Sc3CoCu2 (P2/m) by SevenNet-l3i5 (machine-learned potential) -> atomic volume 17 A^3/atom
NiGaO3 (P6_3/mmc), +0.5% equibiaxial strain in (11-20) by DFT-LDA -> magnetic moment per atom 0.2 μB/atom
Y4Sb3As (Pm-3m) by vdW-DF-C09 -> atomic volume 28 A^3/atom
Zr3TaC2N2 (R-3m) by DFT (PBEsol) -> atomic volume 12 A^3/atom
Na7SbO6 (R3) by DFT (r2SCAN) -> mass per unit volume 3.476 g/cm3, ⟨d_NN⟩ 2.152 Å, unit-cell parameter a 6.415 Å, lattice parameter c 15.23 Å, mean distance d_avg of the 6 nearest atoms from the Sb site 2.046 Å
ordered Bi2S2.5Te0.5 (C2/m) by AM05 -> calculated direct gap E_g,dir 0.764 eV
NbVFe (Imma), +1.2% equibiaxial strain in (010) by PET-OMat-S (machine-learned potential) (remark: without LO-TO splitting) -> highest Γ-point phonon frequency 353 cm-1
In3GaAl2Sb6 (P-4m2) by DFT (PBEsol) -> atomic volume 32 A^3/atom
Zn2SnGePAs3 (P1) by DFT (PBEsol) -> formation energy -0.1 eV atom⁻¹
MgTe (R-3m), -0.5% equibiaxial strain in (0001) by DFT-LDA -> strain energy 0.414 meV/atom, average of the two in-plane principal stresses (tension taken as positive) -0.425 GPa
VFeSb (F-43m), uniaxial strain ε = +0.5% along [001] by WC -> calculated direct gap E_g,dir 0.955 eV
SrPdO3 (C2/m), in the unit cell of BaPdO3 by PBEsol0 -> calculated direct gap E_g,dir 4.102 eV
InMgF3 (Pm-3m) by DFT (PBEsol) -> hole effective mass (harmonic mean over directions) 1.395 m_e, G_VRH 36.32 GPa, VRH-averaged elastic modulus E 94.00 GPa, single-crystal elastic constant C11 119.9 GPa, single-crystal elastic constant C12 54.18 GPa
Ca3Ga6BiSb2 (C2/m) by HISS -> average DOS within approximately ±0.4 eV of the Fermi level 0.312 states/eV per atom
Fe3Cu3Sb2As (P-6) by PET-OMat-S (machine-learned potential) (remark: not the ground state) -> lowest zone-centre optic mode frequency (negative when imaginary) -54.99 cm-1
ClI (P2_1/c) by r²SCAN+D3(BJ) -> mass per unit volume 3.455 g/cm3, ⟨d_NN⟩ 2.392 Å, unit-cell parameter a 7.770 Å, b 5.566 Å, lattice parameter c 7.806 Å, β angle of the conventional unit cell 112.4 degrees [expt.: ClI (β, P21/c): density 3.66 g/cm³ (273 K)]
NaHSe (P2_1/m) by AFQMC -> cohesion energy 2.735 eV atom⁻¹
Ca2LaLu (P4mm) by DFT (PBEsol) -> formation energy 0.1 eV atom⁻¹
Ba2CdWO6 (I4/m), at 2 gigapascals by DFT (r2SCAN) -> lowest zone-centre optic mode frequency (negative when imaginary) 39.88 cm-1
ordered Mg0.8Cd0.2Te (R3m) by DFT-LDA -> conduction-band effective mass 0.13 m_e
YPdAg4 (F-43m), in the unit cell of CaPdAg4 by DFT (r2SCAN) -> electron-phonon interaction constant lambda 0.811, electron mean free path at room temperature 4.310 nm
ScBi2O4Br (P4/mmm) by PET-MAD-S 1.6 (machine-learned potential) -> G_VRH 43.22 GPa, VRH-averaged elastic modulus E 109.8 GPa, single-crystal elastic constant C11 177.5 GPa, single-crystal elastic constant C12 99.64 GPa, single-crystal elastic constant C13 30.69 GPa, single-crystal elastic constant C33 99.11 GPa
ZnGaAlSO3 (P1) by DFT (PBEsol) -> calculated band gap 2.3 eV
Al2CO (I-42d) by hybrid DFT (HSE06) -> calculated band gap 2.9 eV
MgYAg2 (P4/mmm) by DFT (r2SCAN) -> unit-cell parameter a 3.466 Å, lattice parameter c 7.021 Å, mass per unit volume 6.476 g/cm3, ⟨d_NN⟩ 2.968 Å, average distance between Ag and its 14 nearest neighbours 3.216 Å
LaTiAu2Zn (I-4m2) by DFT (r2SCAN) -> formation energy -0.5 eV atom⁻¹
YSc2InN4 (Cmmm), +1% biaxial strain parallel to (001), zero out-of-plane strain by revTPSS -> strain energy 3.029 meV/atom, average of the two in-plane principal stresses (tension taken as positive) 4.279 GPa
C40 CrSi2 (P6222) by DFT-LDA -> calculated direct gap E_g,dir 0.486 eV [expt.: smallest direct gap 0.67 eV (optical absorption)]
ordered Sn0.5Si0.5O2 (C222_1) by PET-OMAD-S (machine-learned potential) -> G_VRH 15.66 GPa, VRH-averaged elastic modulus E 30.03 GPa, Poisson's ratio from the Hill-averaged bulk and shear moduli -0.041, polycrystalline P-wave velocity 2.880 km/s, transverse elastic wave velocity in the polycrystal 2.077 km/s, θ_D from the mean sound velocity 264.9 K
Zr4CN (I-4m2), in the unit cell of Ti4CN by HISS -> average DOS within approximately ±0.2 eV of the Fermi level 0.333 states/eV per atom
YInSc2Te2 (P4mm), -0.8% equibiaxial strain in (001) by DFT (r2SCAN) (remark: without LO-TO splitting) -> highest Γ-point phonon frequency 265 cm-1
tetragonal scheelite BiVO4 (I4_1/a), -3% equibiaxial strain in (110) by DFT (PBEsol) -> atomic volume 12 A^3/atom [expt.: unstrained BiVO4 (Pbcn): volume 13.51 Å³/atom (diffraction)]